Simulation summary

NaCl-type rubidium iodide; AM05; formation energy per atom: -1.5 eV/atom [expt.: formation enthalpy = -333.9 kJ/mol (B1, 298.15 K)]
hematite (iron sesquioxide); MS2; bulk modulus B: 252 GPa [expt.: bulk modulus = 203 GPa (hematite, 298 K)]
NaTl-type LiIn; PBEsol; bulk modulus B: 38 GPa [expt.: bulk modulus = 39 GPa (NaTl type)]
hemimorphite (Zn4Si2O7(OH)2·H2O); r2SCAN; cohesive energy E_coh: 4.51 eV/atom
Ba4Au3Ge20 (Pm-3n); vdW-DF-cx; a: 10.815 Å [expt.: a = 10.799 Å (diffraction)]
magnesite (MgCO3) (R-3c), on the r2SCAN structure; RPA (remark: Reuss's bound; only a stand-in for this quantity); bulk modulus B: 113 GPa [expt.: bulk modulus = 114 GPa (magnesite)]
α-ThSi2-type lanthanum disilicide; vdW-DF-cx; mean atomic volume: 21 Å³ per atom
marcasite-type ruthenium diantimonide (Pnnm, No. 58); r2SCAN+rVV10, corrected for spin-orbit coupling; calculated direct band gap: 0.61 eV [expt.: smallest direct gap = 0.79 eV (orthorhombic marcasite-type, single crystal, along c, infrared reflectivity)]
chalcopyrite silver aluminium telluride; LDA; formation energy per atom: -0.3 eV/atom
Ni2MnGa (Fm-3m, No. 225); B3LYP; spin moment of nickel: 0.75 Bohr magnetons; spin moment of manganese: 3.98 Bohr magnetons [expt.: ordered moment = 0.24 μB (L2_1, for Ni, extrapolated to 0 K by fit, polarised neutron scattering), ordered moment = 3.84 μB (L2_1 austenite, for Mn, neutron diffraction)]
CaWO4 (I41/a), on the r2SCAN structure; QSGW with the vertex; calculated direct band gap: 7.42 eV
RhAs3 (rhodium triarsenide) (Im-3, No. 204); r2SCAN+D4; a: 8.469 Å [expt.: a = 8.443 Å]
double perovskite Ba2MgWO6 (Fm-3m), on the r2SCAN structure; HISS; calculated band-gap energy: 5.0 eV
B2 ScRu (Pm-3m, No. 221); HSE06+D3; a: 3.135 Å [expt.: a = 3.203 Å (experimental lattice constant quoted from earlier work)]
CdI2-type manganese diiodide; B3LYP (remark: it relaxed far from the starting structure); a: 4.265 Å; unit-cell parameter c: 11.334 Å [expt.: a = 4.16, c = 6.82 Å (CdI2 type)]
Rb2CO3 (dirubidium carbonate) (P2_1/c, No. 14); r2SCAN; formation energy per atom: -1.9 eV/atom [expt.: formation enthalpy = -269.6 kcal/mol, or -1.949 eV/atom (298 K)]
TlAsS2 (P2_1/c, No. 14); PBE0; calculated direct band gap: 3.18 eV [expt.: band gap = 1.8 eV (lorandite)]
MnPd (Pm-3m); RPBE; formation energy per atom: -0.4 eV/atom
A15 Ti3Ir (Pm-3n); LDA; a: 4.908 Å [expt.: a = 5.01 Å (A15)]
TbMnO3 (terbium manganite) (Pnma, No. 62); revTPSS; mean atomic volume: 11 Å³ per atom [expt.: volume = 11.43 Å³/atom (diffraction)]
HoPO4 (I41/amd); revPBE; mean atomic volume: 12 Å³ per atom [expt.: volume = 11.86 Å³/atom (diffraction)]
niobium tin carbide MAX phase; r2SCAN; cohesive energy E_coh: 6.42 eV/atom
Gd2O3 (Ia-3); revPBE; total magnetic moment per atom: 0.0 μB/atom
zinc-blende BP (F-43m); HSE06+D3; static dielectric constant κ: 8 [expt.: static permittivity = 11]